First-principles data

r2SCAN gives TiMo3CN3 (space group P3m1) (+1.6% biaxial strain in the (0001) plane) an ε_zz (z normal to the (0001) plane) of -0.727 %.
MACE-MPA-0 (machine-learned potential) gives cubic ordered Ba0.5Sr0.5Hf0.5Ti0.5O3 (space group #216) an average volume per atom of 14 Å³ per atom.
PBEsol gives monoclinic GeSi2N4 (space group #6) (under uniaxial strain of +1.6% in the [001] direction) a computed min. direct gap of 3.669 eV.
PET-MAD-S 1.6 (machine-learned potential) gives rhombohedral VTaC2 (space group #166) an E_form of -0.7 eV per atom.
WC predicts that tetragonal HgCd2Te3 (space group #119) (under biaxial strain of -2.4% in the (001) plane) has a computed band gap E_g of 0.3 eV.
PBEsol predicts that tetragonal TaFeSr2O6 (space group #123) (under uniaxial strain of +1.5% in the [100] direction) has an average volume per atom of 12 Å³ per atom. When unstrained TaFeSr2O6 (P21/c) is measured, the volume is 12.57 Å³/atom (diffraction).
PBEsol predicts that Li4Sr (space group P63/mmc) (remark: doubtful: it includes the strain energy of another functional's geometry) has an E_form of 0.0 eV per atom.
PET-OMat-S (machine-learned potential) predicts that HfWO5 (space group Pmn21) (+1% biaxial strain in the (010) plane) (remark: doubtful) has a strain energy per atom of 3.309 meV atom⁻¹ and an average in-plane normal stress (+ tensile, − compressive) of 3.592 GPa.
PBEsol predicts that cubic MgO (space group #225) has an average volume per atom of 9 Å³ per atom. When it is measured, the volume is 9.28 Å³/atom (77 K, diffraction).
PBE+D3(BJ) predicts that hexagonal AlBP2 (space group #187) has an E_form of 0.5 eV per atom.
r2SCAN predicts that tetragonal Al2YLaO6 (space group #123) (under +2.25% shear between [110] and [001]) has an electron band mass of 0.52 m_e.
PBE predicts that gupeiite (Fe3Si) has a lattice parameter a of 5.601 Å, a calculated density of 7.394 g cm⁻³ and an average distance from each atom to its closest neighbor of 2.425 Å. In experiments on Fe3Si (Fm-3m), a = 5.65 Å (D0_3, powder XRD) and the density is 7.191 g/cm³ (single crystal, 293 K).